{"compound": "Bi1 K1 Mg1", "space_group": "P4/nmm", "method": "PBE0@PBE", "theoretical direct band gap [eV]": 1.636, "observed": "band gap = 0.02 eV (single crystal, 5.2 K, scanning tunnelling spectroscopy)"}
{"compound": "S2 W1", "system": "sheet", "method": "DFT (PBEsol)", "electron affinity [eV]": 3.8}
{"compound": "trigonal Te", "space_group": "P3121", "method": "PBE+D3(BJ)", "atomic volume [Å³/atom]": 32, "observed": "volume = 33.77 Å³/atom (diffraction)"}
{"compound": "Co6 Ga2 Mn3 Sn1", "space_group": "P-3m1", "system": "uniaxial strain ∥ [0001]: -3.6%, transverse dimensions constant", "method": "CHGNet 0.3.0 (machine-learned potential)", "strain energy [meV/atom]": 12.78, "uniaxial stress (tension positive) [GPa]": -9.773}
{"compound": "N2 Nb1 Ti1", "space_group": "P4/mmm", "method": "DFT (PBE)", "electronic density of states near the Fermi level (within about 0.4 eV) [states/eV per atom]": 0.456}
{"compound": "Hf2WRuN4", "space_group": "Pmmm", "method": "SCAN", "electronic density of states near the Fermi level (within about 0.2 eV) [states/eV per atom]": 0.438}
{"compound": "Si4 Ti1 V1", "space_group": "Amm2", "method": "DFT (PBE)", "lattice constant a [Å]": 3.573, "lattice parameter b [Å]": 3.492, "cell length c [Å]": 13.26, "density ρ [g/cm^3]": 4.237, "mean NN distance [Å]": 2.488, "minimum first-shell distance around Si [Å]": 2.402}
{"compound": "RbGa3", "space_group": "I-4m2", "system": "+2.4% biaxial strain in the (100) plane, other dimensions held", "method": "DFT (PBE)", "strain energy [meV/atom]": 5.811, "average in-plane normal stress (+ tensile, − compressive) [GPa]": 1.460}
{"compound": "smithsonite (ZnCO3)", "system": "(10-10) in-plane biaxial strain of -3%", "method": "DFT (PBE)", "mh* (harmonic average over directions) [m0]": 1.595, "strain energy [meV/atom]": 11.70, "average in-plane normal stress (+ tensile, − compressive) [GPa]": -6.415}
{"compound": "O6 V2 Zn1", "space_group": "C2", "method": "DFT (PBE)", "mh* (harmonic average over directions) [m0]": 2.535}
{"compound": "rutile SnO2", "space_group": "P42/mnm", "method": "PBE0@PBE", "theoretical Eg [eV]": 3.7, "observed": "band gap = 3.5 eV (rutile)"}
{"compound": "N2 Na1 Nb1", "space_group": "R-3m", "system": "uniaxial strain ∥ [1-100]: +2%, transverse dimensions constant", "method": "optB88-vdW", "strain energy [meV/atom]": 5.733, "uniaxial stress (tension positive) [GPa]": 7.456}
{"compound": "Nb1 O8 Ta1 Y2", "space_group": "C2", "system": "+3% uniaxial strain parallel to [010]", "method": "PW91", "atomic volume [Å³/atom]": 13}
{"compound": "Cd1 Pb1 Se2", "space_group": "Cm", "method": "r2SCAN+rVV10", "lattice constant a [Å]": 12.12, "lattice parameter b [Å]": 4.145, "cell length c [Å]": 4.344, "density ρ [g/cm^3]": 7.270, "mean NN distance [Å]": 2.724, "interaxial angle β in the conventional cell [degrees]": 90.55}
{"compound": "ScAlN2", "space_group": "Fd-3m", "method": "DFT-LDA", "energy per atom referenced to the P4/mmm atomic arrangement [meV/atom]": -105.8}
{"compound": "Cu1 Pt3", "space_group": "Pmmm", "method": "r2SCAN meta-GGA", "electronic density of states near the Fermi level (within about 0.2 eV) [states/eV per atom]": 1.298, "avg. Fermi velocity vF [10⁵ m/s]": 2.808}